First-principles data

SiO2 (silica) (space group I4/mmm) (uniaxially strained by -1% along [100]) was studied in non-SCC DFTB (tight binding), where its volume equals 16.6 Å³ per atom. Experimentally, unstrained SiO2 (P3121) has a volume of 12.56 Å³/atom (diffraction).
Ga2AlAsSb2 (space group P3m1) was studied in GGA-PBEsol, where its lattice constant a equals 4.220 Å, its lattice constant c equals 10.35 Å, its density equals 5.046 g/cm³ and its mean distance to the nearest neighbour equals 2.549 Å.
Within PET-OMAD-S (machine-learned potential), PdTe2 (space group Pa-3) is found to have a volume of 23.8 Å³ per atom. In experiments on PdTe2 (P-3m1), the volume is 23.90 Å³/atom (113 K, diffraction).
AlGaO3 (space group R3c) (ε_biax = +1% in the (0001) plane, all other strains zero) was studied in HSE06@PBE, where its calculated band gap equals 5.75 eV. As measured, AlGaO3 (alloy, R-3c) has a band gap of 6.45 eV (film, XPS energy-loss onset).
Within GGA-PBEsol, ordered ZnSi0.5Ge0.5N2 (space group Pc) (ε_biax = +1% in the (001) plane) is found to have an electron effective mass of 0.25 electron masses.
Within rSCAN, tetrataenite (FeNi) (ε_biax = +1% in the (001) plane) is found to have a density of states within about 0.2 eV of the Fermi level of 0.629 states/eV per atom, a mean Fermi velocity of 5.093 10⁵ m/s, a spin polarisation near the Fermi level of -57.75 %, a largest spin moment on one atom of 2.923 μB, an energy relative to the unstrained cell of 1.724 meV/atom and a mean in-plane stress, positive in tension of 2.389 GPa. In the lab, unstrained Fe0.5Ni0.5 (alloy, Fm-3m) shows an ordered moment of 2.54 μB (single crystal, for Fe, 300 K, disordered, neutron scattering).
Within GGA-PBE, MgCdSSe (space group P3m1) (-2.4% biaxial strain in the (10-10) plane, other dimensions held) is found to have a lowest optical phonon at the zone centre (negative if imaginary) of 50.71 cm⁻¹, a mean electronic relative permittivity of 5.431 and a long-wavelength refractive index (mean over directions) of 2.330.
Within PET-MAD-S 1.6 (machine-learned potential), GeSi2 (space group P-3m1) is found to have a volume of 21.0 Å³ per atom.
Within rev-vdW-DF2, Cd4SSeTe2 (space group Pm) is found to have a mean distance from the Cd site to its 3 nearest neighbours of 2.804 Å.
Within GGA-PBE, hcp magnesium (ε_biax = +1.5% in the (10-10) plane) is found to have a volume of 23.2 Å³ per atom. When unstrained Mg (P63/mmc) is measured, the volume is 23.79 Å³/atom (diffraction).
ZnS (zinc sulfide) (space group P6_3/mmc) was studied in GGA-PBE, where its volume equals 16.8 Å³ per atom. When ZnS (P63mc) is measured, the volume is 19.81 Å³/atom (diffraction).
Within GGA-PBEsol, AlBBaF2O3 (space group P-62c) (remark: doubtful) is found to have a hole mass (harmonic mean over directions) of 4.406 m_e.
C5Nb6 (space group C2/m) (at the lattice parameters of Mo6C5) was studied in WC, where its density of states within about 0.4 eV of the Fermi level equals 0.323 states/eV per atom.
Cu2F3 (space group R-3c) was studied in HSEsol, where its largest spin moment on one atom equals 0.423 μB.
Within GGA-PBEsol, AgAl3 (space group Cmmm) (uniaxially strained by +0.8% along [010]) is found to have a lattice constant a of 5.634 Å, a lattice constant b of 8.067 Å, a lattice constant c of 2.875 Å, a density of 4.798 g/cm³, a mean distance to the nearest neighbour of 2.817 Å and a shortest distance from Al to its first shell of neighbours of 2.817 Å.
Within CHGNet 0.3.0 (machine-learned potential), GeSi7 (space group R3m) (-1% biaxial strain in the (0001) plane) is found to have a volume of 20.5 Å³ per atom.